Formula	Symmetry	System	Theory	Remark	Result	measured
Al1 Cu1	Pm$\bar{3}$m, No. 221	-	PBE	-	average DOS within approximately ±0.2 eV of the Fermi level 0.343 states/eV per atom; ⟨v$_{F}$⟩ 8.976 10⁵ m/s; energy per atom referenced to the P$\bar{1}$ structure 72.14 meV/atom	-
Co3 Pd1 Pt3	R3, No. 146	-	PET-OMat-S (machine-learned potential)	-	G$_{VRH}$ 71.62 GPa; polycrystalline Young's modulus (Hill) 188.6 GPa; C$_{11}$ 299.8 GPa; C$_{12}$ 129.8 GPa; C$_{13}$ 95.55 GPa; C$_{33}$ 301.2 GPa	-
Ca2 Co1 O5 Sc1	Ima2, No. 46	-	PBE+U	-	maximum local spin moment 2.950 μ_B	-
ZrSi3C4	P3m1	-	SevenNet-0 (machine-learned potential)	-	formation enthalpy -0.17 eV per atom	-
YNbO4	P-4m2	-	HSE06	-	calculated VBM–CBM gap 3.17 eV	YNbO4 (monoclinic fergusonite, C2/c): band gap = 4.56 eV (powder, 300 K, diffuse reflectance)
Fe1 Li1 P1	P4/nmm, No. 129	-	vdW-DF2	-	wavenumber of the lowest-lying optical phonon at the Brillouin zone centre (negative if imaginary) 206.1 1/cm	-
half-Heusler TiFeSb	-	-	LDA	-	formation enthalpy -0.49 eV per atom	-
wurtzite AlSb	-	ε$_{biax}$ = -2.25% in the (10$\bar{1}$0) plane	PBEsol	doubtful	mean electronic dielectric constant ε$_{∞}$ 11.59	unstrained AlSb (zincblende, F-43m): electronic permittivity = 9.88 (300 K)
Cr1 Ge1 Te3	R$\bar{3}$, No. 148	ε$_{biax}$ = -2% in the (0001) plane	PBE+D3(BJ)	-	volume 26.0 Å³ per atom	unstrained Cr1 Ge1 Te3 (R-3): volume = 27.36 Å³/atom (270 K, diffraction)
Cd3 Pb1 S2 Se2	Cm, No. 8	+2% (100) biaxial strain, out-of-plane dimension fixed	PBEsol	doubtful	reciprocal of the direction-averaged inverse hole effective mass 0.774 m₀	-
Ge1 Si13	Cm, No. 8	-	PBEsol	-	minimum distance from Ge to its nearest neighbors 2.385 Å; distance from germanium to the furthest atom in its first coordination sphere 2.397 Å	-
half-Heusler TiFeTe	-	-	MACE-MPA-0 (machine-learned potential)	-	G$_{VRH}$ 58.24 GPa; polycrystalline Young's modulus (Hill) 158.2 GPa; C$_{11}$ 283.0 GPa; C$_{12}$ 137.9 GPa; C$_{44}$ 50.27 GPa; Poisson's ratio (Hill) 0.358	-